With mBEEF, we obtain for orthorhombic intermetallic Pt2NiCuAl6 (Amm2) a DOS near EF (about ±0.2 eV) of 0.231 states/eV per atom.

Measurements on unstrained CrBiO3 (C2/c) find an ordered moment of 2.55 μB (for Cr, by neutron diffraction). Calculations on cubic chromium bismuth oxide (CrBiO3) (Pm-3m) (at the lattice parameters of TiBiO3) with r²SCAN+rVV10 yield a DOS near EF (about ±0.2 eV) of 0.068 states/eV per atom, a spin polarization ratio near the Fermi energy of 85.84 % and a largest local spin magnetic moment μ_spin of 2.485 Bohr magnetons.

Calculations on AgCu2 (Cmcm) with PBEsol yield a DOS near EF (about ±0.2 eV) of 0.313 states/eV per atom, a Voigt–Reuss–Hill shear modulus of 32.70 GPa, a Hill-averaged Young's modulus of 91.14 GPa, a ν (Hill average) of 0.394, a longitudinal acoustic velocity (polycrystalline average) of 4.350 km s⁻¹ and a S-wave velocity of the polycrystalline material of 1.821 km s⁻¹.

With r2SCAN, we obtain for rhombohedral magnesium hafnium nitride (MgHf2N) (R3m) a DOS near EF (about ±0.2 eV) of 0.504 states/eV per atom, an avg. Fermi velocity vF of 3.820 10⁵ m/s and a ΔE relative to R-3m of 11.07 meV atom⁻¹.

Calculations on rhombohedral intermetallic La2Ir (R-3m) with LDA yield a DOS near EF (about ±0.2 eV) of 1.020 states/eV per atom and an avg. Fermi velocity vF of 3.959 10⁵ m/s.

Calculations on monoclinic intermetallic Pt2PdNi3 (P2/m) (at the lattice parameters of Co2PdNi3) with PBEsol yield a DOS near EF (about ±0.2 eV) of 1.590 states/eV per atom, a spin polarization ratio near the Fermi energy of -28.94 % and a largest local spin magnetic moment μ_spin of 0.496 Bohr magnetons.

With r2SCAN, we obtain for orthorhombic hafnium titanium molybdenum germanide (HfTi3Mo2Ge4) (Amm2) (at the lattice parameters of HfZr3Mo2Ge4) a DOS near EF (about ±0.2 eV) of 0.417 states/eV per atom.

With PBEsol, we obtain for orthorhombic La2O2Cl5 (Cmmm) a DOS near EF (about ±0.2 eV) of 0.246 states/eV per atom.

Calculations on hexagonal zinc gold antimonide (ZnAuSb) (P6_3mc) with r2SCAN yield a DOS near EF (about ±0.2 eV) of 0.355 states/eV per atom.

With LDA, we obtain for tetragonal intermetallic VCrPt6 (P4/mmm) ((001) in-plane biaxial strain of -1.5%) a DOS near EF (about ±0.2 eV) of 0.978 states/eV per atom, a spin polarization ratio near the Fermi energy of 57.01 % and a largest local spin magnetic moment μ_spin of 2.861 Bohr magnetons.

Calculations on monoclinic tantalum zirconium titanium silicide (Ta2ZrTiSi4) (Pm) with WC yield a DOS near EF (about ±0.2 eV) of 0.486 states/eV per atom.

With SOGGA, we obtain for rhombohedral intermetallic Y4CuAg2In (R-3m) a DOS near EF (about ±0.2 eV) of 0.782 states/eV per atom.

Calculations on tetragonal intermetallic Lu3Ru2Al (P4/mmm) ((001) in-plane biaxial strain of -2.4%) with PBEsol yield a DOS near EF (about ±0.2 eV) of 0.526 states/eV per atom, a strain energy Es of 12.57 meV atom⁻¹ and a half-trace of the in-plane stress tensor (compression negative) of -4.258 GPa.

With rMS-RPBEl, we obtain for trigonal WSi4C5 (P3m1) a DOS near EF (about ±0.2 eV) of 0.172 states/eV per atom.

With r2SCAN, we obtain for orthorhombic hafnium vanadium molybdenum nitride (Hf2VMoN2) (Amm2) a DOS near EF (about ±0.2 eV) of 0.650 states/eV per atom.

With LDA, we obtain for V5Te2 (I4/mmm) (on the lattice of V5Se2) a DOS near EF (about ±0.2 eV) of 0.909 states/eV per atom.